DFT results

[AM05] magnesium gold oxide MgAu2O4 (I41/a, no. 88): directionally averaged hole effective mass (harmonic mean) = 0.909 m_0
[DFT-PBEsol] nickel silicide NiSi (Pmmn, no. 59), in the NiAl lattice: density of states within about 0.2 eV of the Fermi energy = 0.280 states/eV per atom, avg. Fermi velocity vF = 4.429 10⁵ m/s, isotropically averaged Drude plasma energy = 3.887 eV, ⟨ρλ⟩ (orientational average) = 18.01 10⁻¹⁶ Ω m² [observed: unstrained NiSi (Pnma): plasma energy = 3.8 eV (Drude fit to optical constants)]
[DFT (LDA)] Cd1 F6 Si1 (R-3, no. 148) (remark: doubtful: it includes the strain energy of another functional's geometry): ΔHf = -3.03 eV atom⁻¹
[DFT-PBEsol] RhAl5 (P4/mmm): phonon-limited in-plane resistivity ρab at 300 K = 7.189 μΩ·cm, 300 K lattice-scattering resistivity along c = 10.76 μΩ·cm, λ = 0.401, electron MFP at 300 K = 12.68 nm
[SevenNet-l3i5 (machine-learned potential)] Co4 Ge1 La2 Si3 (Amm2, no. 38): ΔHf = -0.73 eV atom⁻¹
[DFT (r2SCAN)] Ti2Pt2GeSi (R3m), -0.75% uniaxial strain along [0001]: mean transverse strain ε_trans = 0.205 %
[hybrid DFT (HSE06)] At2 Cs2 K2 O1 (I4/mmm, no. 139) (remark: doubtful): directionally averaged hole effective mass (harmonic mean) = 3.494 m_0
[DFT-PBEsol] C3 Ge5 (Cm, no. 8): V/N = 14.3 Å³ per atom
[DFT-PBEsol] Cd2 S3 Te1 Zn2 (R3m, no. 160), (0001)-plane biaxial strain: -1% (remark: without LO-TO splitting): highest Γ-point phonon frequency = 328 1/cm
[PET-MAD-S 1.6 (machine-learned potential)] PbPo (F-43m): ΔHf = -0.10 eV atom⁻¹
[PET-OMAD-S (machine-learned potential)] In3 S3 Sb1 (Cm, no. 8) (remark: without LO-TO splitting): highest Γ-point phonon frequency = 334 1/cm
[r2SCAN+rVV10] gray Se, uniaxial strain ∥ [1-100]: +0.75% (remark: doubtful: it relaxed to a cell whose proportions differ from the given one's by over 8%): elastic strain energy = 0.052 meV per atom, axial stress under uniaxial loading (tensile positive) = 0.082 GPa